{"formula": "GaBr2O4(ClO2)", "sg": "P21/m, monoclinic", "xc": "G0W0 from r2SCAN", "least direct gap by G0W0 from r2SCAN [eV]": 5.21, "excess of the least direct gap over the band gap by G0W0 from r2SCAN [eV]": 0.11}
{"formula": "Ba2GaGe3", "sg": "P-6m2, hexagonal", "xc": "DFT (r2SCAN)", "width of the hyperbolic range of photon energy [eV]": 0.01, "chroma C*": 4, "lightness L*": 69, "redness a*": -4, "yellowness b*": -1, "least plasma energy over polarisations [eV]": 2.06}
{"formula": "HgIn", "sg": "P-3m1", "xc": "r2SCAN+rVV10", "volume [Å³ per atom]": 25.1, "lab value": "HgIn (R-3m): volume 24.25 Å³/atom (diffraction)"}
{"formula": "β-GaSe", "sg": "P63/mmc, hexagonal", "xc": "DFT (r2SCAN)", "electronic permittivity by r2SCAN": 7.02, "lab value": "electronic permittivity 7.44 (hexagonal, in the basal plane)"}
{"formula": "RbGaTe2", "sg": "I4/mcm, tetragonal", "xc": "the Wannier-Mott model (on r2SCAN's masses and permittivity)", "radius of the exciton by the Wannier-Mott model [Å]": 13.9, "binding energy of the exciton by the Wannier-Mott model [eV]": 0.082}
{"formula": "Na2LiAuTe2", "sg": "Pmc21, orthorhombic", "xc": "G0W0 from r2SCAN (with r2SCAN's spin-orbit coupling added)", "theoretical least direct gap by G0W0 with spin-orbit coupling [eV]": 1.84, "theoretical excess of the least direct gap over the band gap by G0W0 with spin-orbit coupling [eV]": 0.00}
{"formula": "Ti4Tc2C5", "sg": "P-3m1", "xc": "DFT (r2SCAN)", "energy above competing phases [meV/atom]": -5, "states at Fermi level [per eV per atom]": 0.27}
{"formula": "rock-salt CaTe", "sg": "Fm-3m", "xc": "DFT (r2SCAN)", "theoretical band gap [eV]": 1.96, "lab value": "optical gap 4.1 eV"}
{"formula": "La3MgO4N", "sg": "P4/mmm, tetragonal", "xc": "a calculation of effective masses (r2SCAN on HSE06's structure, without spin-orbit coupling)", "mean hole mass [mₑ]": 0.85, "density-of-states mass of the electrons [mₑ]": 0.47, "electron mass in the lightest direction [mₑ]": 0.34, "electron mass in the heaviest direction [mₑ]": 0.99, "electrons' distance to the next band at their edge [eV]": 1.48, "density-of-states mass of the holes [mₑ]": 2.31}
{"formula": "Li4ZnGaAl2", "sg": "P-4m2, tetragonal", "xc": "DFT (PBEsol)", "resistivity at 300 K of a square wire 8 nm wide [μΩ cm]": 24.8}
{"formula": "Hg3Ta2O2F8", "sg": "C2/m", "xc": "r2SCAN+rVV10", "theoretical Kane energy of the transition across the least direct gap [eV]": 4.99}
{"formula": "CuGa5Se8", "sg": "P-4, tetragonal", "xc": "DFT (r2SCAN)", "density [g/cm³]": 5.18, "cohesive energy [eV/atom]": 3.40}
{"formula": "Ba3Ga3VSi2O14", "sg": "P321, trigonal", "xc": "DFT (r2SCAN)", "density [g/cm³]": 4.98, "cohesive energy [eV/atom]": 5.76}
{"formula": "Ca3B2N3", "sg": "Cmmm, orthorhombic", "xc": "DFT (r2SCAN)", "energy of formation [eV per atom]": -0.95}
{"formula": "Li2CuGe", "sg": "F-43m, cubic", "xc": "DFT (r2SCAN)", "density [g/cm³]": 4.83, "energy above competing phases [meV/atom]": -24, "cohesive energy [eV/atom]": 3.06, "states at Fermi level [per eV per atom]": 0.25}
{"formula": "CaB2O4(I)", "case": "compare: structure", "xc": "RPBE against the same structure", "energy in RPBE above the lower structure in its try's report [meV per atom]": -9}
{"formula": "SrCuSi", "sg": "P63/mmc", "xc": "DFT (PBEsol)", "resistivity at 300 K of a square wire 8 nm wide [μΩ cm]": 24.3}
{"formula": "PbSeO4", "sg": "I41/a, tetragonal", "xc": "DFT (r2SCAN)", "theoretical least direct gap [eV]": 3.73, "lab value": "PbSeO4 (P21/c): band gap 4.3 eV (powder, diffuse reflectance)"}
{"formula": "Li3Zn", "sg": "Fm-3m, cubic", "xc": "isotropic Eliashberg theory in PBEsol", "superconducting temperature by isotropic Eliashberg theory [K]": 3.4}
{"formula": "AlReO2F4", "sg": "P4/mmm, tetragonal", "xc": "r2SCAN+rVV10, for the best-conducting or the mean polarisation", "energy of the lowest plasmon for the best-conducting or the mean polarisation [eV]": 3.20}
{"formula": "RbScS2", "sg": "R-3m", "xc": "hybrid DFT (HSE06)", "theoretical least direct gap [eV]": 3.68}
{"formula": "ErSc3O6", "sg": "Ibca, orthorhombic", "xc": "PBEsol, of the electrons alone, at long wavelengths", "refractive index": 2.122, "birefringence": 0.013}
{"formula": "AlOBr", "sg": "Pmmn", "xc": "an independent-particle absorption spectrum (r2SCAN+rVV10, shifted to G0W0's gap)", "theoretical height of the onset of absorption above the band gap [eV]": 0.37}
{"formula": "AuSn3Sb6", "sg": "R-3m, rhombohedral", "xc": "DFT (r2SCAN)", "net moment [μB per atom]": 0.00}
{"formula": "alpha-HgS", "xc": "hybrid DFT (HSE06)", "theoretical least direct gap [eV]": 2.26, "lab value": "band gap 2.1 eV (cinnabar (alpha), direct)"}
{"formula": "Rb2(N3)Br", "sg": "I4/mmm, tetragonal", "xc": "DFT (r2SCAN)", "highest vibration at Γ, without the longitudinal shift [cm⁻¹]": 2120, "strongest Raman line between 120 and 400 cm⁻¹ [cm⁻¹]": 168, "scattering efficiency of the strongest Raman line between 120 and 400 cm⁻¹ [10⁻⁹ per cm and steradian]": 396.2, "scattering efficiency of all the Raman lines between 120 and 400 cm⁻¹, longitudinal ones aside [10⁻⁹ per cm and steradian]": 396.2, "share of the strongest Raman line between 120 and 400 cm⁻¹ in the spectrum's area [%]": 73}
{"formula": "Be2B3P7O24", "sg": "P2, monoclinic", "xc": "r2SCAN+rVV10", "energy of formation [eV per atom]": -2.49}
{"formula": "Na2PtH2", "sg": "I4/mmm, tetragonal", "xc": "DFT (PBEsol)", "volume [Å³ per atom]": 14.0}
{"formula": "KInO2", "sg": "R-3m, rhombohedral", "xc": "DFT (r2SCAN)", "density [g/cm³]": 5.33, "energy above competing phases [meV/atom]": -117, "cohesive energy [eV/atom]": 4.05}
{"formula": "KGeBrCl2", "sg": "Pnma, orthorhombic", "xc": "hybrid DFT (HSE06)", "theoretical least direct gap [eV]": 4.01}
{"formula": "Li3PdSi", "sg": "R3m, rhombohedral", "xc": "DFT (PBEsol)", "resistivity at 300 K of a square wire 8 nm wide [μΩ cm]": 20.2}
{"formula": "Ca4AsCl5", "sg": "R-3m, rhombohedral", "xc": "DFT (r2SCAN)", "theoretical band gap [eV]": 2.51}